HSE06 predicts that Na2CsP [R3m] has a volume of 34.9 Å³/atom.
PET-OMAD-S (machine-learned potential) predicts that ordered CdPb4Se1.5S0.5Te3 [Pm] (remark: doubtful: the cells may differ in a second way, such as a distortion that only some of them made, so their differences needn't come from the stated change) has an E_form of -0.31 eV per atom.
r2SCAN+D3(BJ)-ATM predicts that GaAlMg5Ca [C2/c] has a volume of 23.0 Å³/atom.
rVV10 gives BiSb5Te9 [P3m1] a volume of 34.5 Å³/atom.
r2SCAN predicts that Mo10Si6C [P-31m] (fixed Nb10Si6C cell) has an average nearest-neighbor distance of 2.448 Å and an avg. 1NN shell distance (Mo site) of 2.582 Å.
MACE-MPA-0 (machine-learned potential) predicts that SnPd4U [F-43m] has a minimum optical phonon frequency ω_min at the Γ point (imaginary modes negative) of -68.34 cm^-1.
In the lab, VLuO4 (I41/amd) shows a volume of 12.80 Å³/atom (298 K, diffraction). HSE06 predicts that scheelite-type VLuO4 has a volume of 11.5 Å³/atom.
MS2 predicts that Zn2SSe [Cm] (+0.5% uniaxial strain along [100]) has a CBM effective mass of 0.16 m_0.
SCAN gives CuPtBa2 [P2_1/m] a calculated VBM–CBM gap of 0.00 eV.
PBEsol predicts that MnHf2Mg2 [I4/mmm] has a volume of 19.4 Å³/atom.
PET-OMat-S (machine-learned potential) predicts that AuMg2CrN [P4/mmm] (remark: not the ground state; without LO-TO splitting) has a highest optical phonon frequency at Γ of 601 cm^-1.
HSE06 predicts that Al2GaIn2BAs6 [P1] (50% unlike-species pairs, Cm ordering) (remark: doubtful: it includes the strain energy of another functional's geometry) has a relative energy taking the Cm atomic ordering with 30% unlike-species pairs as zero of -2.382 meV per atom.
MS-PBEl predicts that BiInCsH [P3m1] (biaxially strained by +2% in the (0001) plane) has a volume of 36.2 Å³/atom.
r2SCAN gives In2TaTi3C2 [P3m1] an E_form of -0.77 eV per atom.
r2SCAN gives SnZr2 [P4/nmm] (fixed Zr2Ge cell) a K0 of 173 GPa.
PBEsol gives AlCoRh [Fmmm] a volume of 13.9 Å³/atom.
HSE06+D3 gives C4H4N2O3 [P-1] (at 3 GPa) a calculated Eg^dir of 3.723 eV.
MN15-L gives AlAg2MgBa [I-4m2] (uniaxially strained by +1% along [110]) a density of electronic states g(E) within roughly 0.2 eV on either side of the Fermi level of 0.568 states/eV per atom.
PBEsol gives Cd5PbS4Se2 [P3m1] an E_form of -0.55 eV per atom.
LDA gives CoPdSi [P4/nmm] (remark: doubtful: it includes the strain energy of another functional's geometry) an E_form of -0.62 eV per atom.
LDA+U predicts that RbLi2CrO4 [I-42m] (spins alternating (001) planes) has a magnetic moment per atom of 0.00 μB/atom.
vdW-DF3-opt1 predicts that SnZn6SiNF [F-43m] has an E_form of 0.15 eV per atom.
GFN1-xTB (tight binding) predicts that Bi2Se [P-3m1] ([11-20]–[1-100] shear strain: +2.25%) has an energy relative to the unstrained structure of 2.044 meV per atom and a shear stress component of 1.014 GPa.
PBEsol gives Al5Ni4Cu [P3m1] (at 2 GPa) a volume of 12.5 Å³/atom.